DFT results

Sn2CSe6 [C222]; GGA-PBE; volume 35 Å³ per atom
AuPb2Ga2 [Aea2]; SevenNet-0 (machine-learned potential); volume 25 Å³ per atom
Ca2MgF6 [P-3m1]; GGA-PBE; volume 13 Å³ per atom
LN [C2/m], +1% biaxial strain parallel to (001); GGA-PBEsol; volume 12 Å³ per atom [lab value: unstrained LiNbO3 (R3c): volume = 10.63 Å³/atom (293 K, diffraction)]
β1-NiZn [P4/mmm], ε_[100] = +3%, uniaxial; PET-OMat-S (machine-learned potential); volume 12 Å³ per atom [lab value: unstrained NiZn (P4/mmm): volume = 12.19 Å³/atom (diffraction)]
ordered Si0.5Sn0.5 [Pmma], +0.75% biaxial strain parallel to (001); GGA-PBE; volume 28 Å³ per atom
HfTiO4 [P-4m2]; GGA-PBEsol; volume 10 Å³ per atom
14H-silicon carbide [P3m1], external pressure of 7.5 GPa; CHGNet 0.3.0 (machine-learned potential); volume 10 Å³ per atom [lab value: SiC (P3m1) at ambient pressure: volume = 10.35 Å³/atom (diffraction)]
Fe4Co3Pt [Cmmm], ε_[010] = +2%, uniaxial; MACE-MPA-0 (machine-learned potential); volume 12 Å³ per atom
PdNi2Si3 [P4mm], ε_[100] = -2%, uniaxial; MACE-MPA-0 (machine-learned potential); volume 12 Å³ per atom
Nb2TiVSe8 [C2/m], -0.75% biaxial strain in the (001) plane; MACE-MPA-0 (machine-learned potential); volume 21 Å³ per atom
NbMo7 [C2/m]; r²SCAN; volume 16 Å³ per atom
body-centered cubic molybdenum; GGA-PBEsol; volume 15 Å³ per atom [lab value: volume = 15.59 Å³/atom (diffraction)]
Pb2SSe [P4/nmm], -2.4% uniaxial strain along [001]; r²SCAN; volume 28 Å³ per atom
tetragonal zirconium dioxide, ε_[110] = -2.25%, uniaxial; PET-MAD-S 1.6 (machine-learned potential); volume 11 Å³ per atom [lab value: unstrained ZrO2 (P42/nmc): volume = 11.13 Å³/atom (diffraction)]
RuCo4Si10 [Immm], -0.75% biaxial strain parallel to (001); GGA-PBE; volume 13 Å³ per atom
beta-tin(IV) nitride, ε_[0001] = +1.5%, uniaxial; r²SCAN; volume 17 Å³ per atom
LaRh2B2C [I4/mmm]; GGA-PBE; volume 13 Å³ per atom
L10 NiCu, -1.6% biaxial strain parallel to (001); GGA-PBEsol; volume 11 Å³ per atom
AlPSe3 [R-3]; rev-vdW-DF2; volume 23 Å³ per atom
Al3PAsSb [Cm], +3% biaxial strain parallel to (001); GGA-PBE; volume 26 Å³ per atom
Ga2CO [P3m1], ε_[11-20] = -1.5%, uniaxial; GGA-PBEsol; volume 12 Å³ per atom
NbMo [Pm-3m]; GGA-PBE; volume 17 Å³ per atom
AlBP2 [P3m1]; r²SCAN; volume 16 Å³ per atom